Calculated properties

Br substituting for Te (site 3 of 3) in Sc5GeTe5 [P-1] (1 in 15) was studied in BEEF-vdW, where its N(E) within ~0.4 eV of EF equals 0.383 states/eV per atom.
The (110) surface of CaAuZn3 [Cmcm] (5.1 Å film) was studied in PBEsol (remark: doubtful), where its N(E) within ~0.2 eV of EF equals 0.460 states/eV per atom.
Within r²SCAN, a neutral Sb vacancy (site 4 of 5) in Ga5AlAsSb5 [P3m1] (36-atom cell) is found to have a calculated energy gap between occupied and unoccupied states of 0.000 eV.
A 2D slab of mercury vanadium oxide HgVO3 [P-1] (2-layer slab) was studied in N12-SX, where its EA equals 5.1 eV.
The (010) surface of Ba2CaAg2S4 [C2/m] (8.1 Å film) was studied in MACE-MPA-0 (machine-learned potential), where its E_surf equals 0.7 J/m^2.
Within r²SCAN, V_Sc (q = 0) (next to 2 C, 2 N and 2 O) in Sc4CNO2 [I4/mmm] (40 atoms per supercell) is found to have an average displacement of first-nearest-neighbor atoms away from the defect site of 0.117 angstrom and a maximum host-atom displacement of 0.158 angstrom.
Bi3Au4Na2Rb6Sb [Cm] was studied in BLYP (remark: doubtful: it includes the strain energy of another functional's geometry), where its formation energy referenced to the Pm phases of Rb3NaAu2Sb2 and Rb3NaAu2Bi2 equals 2.424 meV atom⁻¹.
Within r²SCAN, the tungsten iron boride W3FeB3 [Cmcm] is found to have a N(E) within ~0.4 eV of EF of 0.494 states/eV per atom.
The (010) facet of CsBC2F8 [P21/m] (film thickness 7.5 Å) was studied in N12 (remark: doubtful: it includes the strain energy of another functional's geometry), where its E_surf equals 0.0 J/m^2.
the barium magnesium fluoride BaMgF4 [Cmcm] was studied in HSE06, where its calculated maximum gap around the Fermi energy equals 9.209 eV and its calculated energy gap between occupied and unoccupied states equals 9.209 eV. When BaMgF4 (Cmc21) is measured, the optical gap is 9.5 eV (absorption onset from transmission and excitation spectra).
The (110) facet of scandium niobium oxide ScNbO4 [C2/m] (film thickness 11.1 Å) was studied in r²SCAN, where its EA equals 3.4 eV.
A neutral C vacancy in Al2C [P63/mmc] (54-atom cell, C-rich) was studied in HSE06 (remark: doubtful: it includes the strain energy of another functional's geometry), where its E_f equals 2.5 eV.